First-principles data

We ran r²SCAN on Mn substituting for Zn (site 1 of 2) in ZnAs2 in P21/c (1 in 8) and found that its length of lattice vector a is 9.303 Å, its lattice parameter b is 7.733 Å, its c lattice constant is 8.022 Å, its average bond length at the dopant site (4 nearest neighbors) is 2.491 Å and its per-atom volume change ΔV/V0 is 0.938 %.

When a (101)-oriented α-CuAlBr₄ surface (thickness t = 10.0 Å) is calculated with GGA-PBEsol, the electron affinity is 3.2 eV.

When a neutral missing O atom (site 2 of 4) in KSrNb₂O₆F in Immm, #71 (44-atom simulation cell) is calculated with GGA-PBEsol, the calculated gap between the highest occupied and lowest unoccupied levels is 0.000 eV.

We ran vdW-DF2 on a (311)-oriented L12 Ni₃Al surface (thickness t = 5.3 Å) and found that its E_vac − EF is 4.8 eV.

We ran GGA-PBEsol on Ru4Si3Ge3 in C222 (remark: doubtful: the gap is so narrow that the bands may be inverted) and found that its electron effective mass m* is 1.60 mₑ.

We ran DSH on InCuHfSe₃ in Cmcm, #63 and found that its calculated largest eigenvalue gap in the neighborhood of the Fermi level is 1.026 eV and its calculated gap between the highest occupied and lowest unoccupied levels is 1.026 eV.

When a (001)-oriented Y₂InN surface in Cmcm, #63 (thickness t = 4.8 Å) is calculated with HSEsol, the average DOS within approximately ±0.2 eV of the Fermi level is 0.372 states/eV per atom.

When a (010)-oriented In₃AsS₃ surface in Cm, #8 (thickness t = 8.1 Å) is calculated with PET-OMat-S (machine-learned potential), the surface formation energy is 0.3 J/m^2.

When a Rh substitutional on Pb in tetragonal PbTiO₃ in P4mm, #99 (1 in every 8 substituted) is calculated with r²SCAN, the net spin magnetic moment per cell is 1 μ_B and the maximum local spin moment is 0.754 μ_B.

When a (101)-oriented Hf₄SnGe surface in P4/mcc, #124 (thickness t = 6.3 Å) is calculated with DFT-LDA, the E_vac − EF is 3.6 eV.

When LiH₃N₃C₃O₃Cl in R3m, #160 is calculated with HSE, the length of lattice vector a is 7.713 Å and the c lattice constant is 10.07 Å. Experimentally, LiH3N3C3O3Cl (R3m) has a = 7.708, c = 9.448 Å (synchrotron powder X-ray diffraction).

When Ta substituting for Zr (site 4 of 6) in Zr10IrSb5 in C2 (1 in 20) is calculated with HSE, the average DOS within approximately ±0.4 eV of the Fermi level is 0.548 states/eV per atom.